Computed values

Within r2SCAN, Al3PtPd3Ge (space group R3) is found to have an electronic density of states near the Fermi level (within about 0.2 eV) of 0.215 states/eV per atom.

Within PBEsol, AlInB2Sb4 (space group Cm) (under biaxial strain of -3% in the (001) plane) is found to have a volume per atom of 24 A^3/atom.

Y2O3 (space group R-3c) was studied in SevenNet-0 (machine-learned potential), where its enthalpy of formation equals -3.5 eV per atom. As measured, Y2O3 (C) has a formation enthalpy of -1905.3 kJ/mol (298 K).

Within r2SCAN, Pt6Zr5Hf5 (space group Amm2) (under biaxial strain of +0.5% in the (001) plane) is found to have an electronic density of states near the Fermi level (within about 0.4 eV) of 0.823 states/eV per atom, an energy difference ΔE with respect to the unstrained lattice of 0.794 meV atom⁻¹ and an average in-plane stress (tensile positive) of 1.272 GPa.

TiSnPb2O6 (space group Fm-3m) was studied in PBE, where its hole conductivity effective mass (directional harmonic mean) equals 0.504 mₑ.

Within PBE, NiAs-type MoN (space group P6_3/mmc) (under +6.75% shear between [11-20] and [0001]) is found to have an electronic density of states near the Fermi level (within about 0.2 eV) of 0.484 states/eV per atom and a Fermi velocity averaged over the Fermi surface of 6.554 10⁵ m/s.

Bi-IV (under +5.4% shear between [010] and [100]) was studied in rVV10, where its calculated bandgap equals 0.0 eV. In experiments on Bi (phase not stated), the band gap is 0.8 eV (monolayer, planar honeycomb bonded to SiC(0001), topologically nontrivial gap).

PbGaTi6 (space group P-6m2) was studied in PBE, where its volume per atom equals 18 A^3/atom.

Within MACE-MPA-0 (machine-learned potential), Ru2PbSrO6 (space group Amm2) is found to have a wavenumber of the lowest-lying optical phonon at the Brillouin zone centre (negative if imaginary) of 45.56 1/cm.

3C-SiC (space group F-43m) (+2% biaxial strain in the (001) plane) was studied in Tersoff (force field), where its wavenumber of the lowest-lying optical phonon at the Brillouin zone centre (negative if imaginary) equals 932.5 1/cm.

SnSiO4 (space group F222) (-3% biaxial (001) strain at constant perpendicular cell length) was studied in PBE+D3(BJ), where its calculated lowest direct band-gap energy E_dir equals 2.532 eV.

SnO2 (space group P6_422) was studied in LDA, where its volume per atom equals 22 A^3/atom. In the lab, SnO2 (P42/mnm) shows a volume of 11.92 Å³/atom (diffraction).

Within EAM (force field), PtCu2 (space group P-3m1) (+1.5% biaxial strain in the (0001) plane, other dimensions held) (remark: without LO-TO splitting) is found to have a highest Γ-point phonon frequency of 233 1/cm.

BiAgLi2 (space group P4/mmm) (P4/mmm configuration, 33% heteroatomic pairs) was studied in LDA, where its volume per atom equals 18 A^3/atom. When BiAgLi2 (F-43m) is measured, the volume is 19.10 Å³/atom (diffraction).

BiNaO2 (space group P4mm) was studied in optB88-vdW, where its volume per atom equals 16 A^3/atom. When BiNaO2 (C2/c) is measured, the volume is 15.60 Å³/atom (diffraction).

MoVMn2O8 (space group C2/m) was studied in r2SCAN, where its largest atomic spin magnetic moment equals 4.240 μB.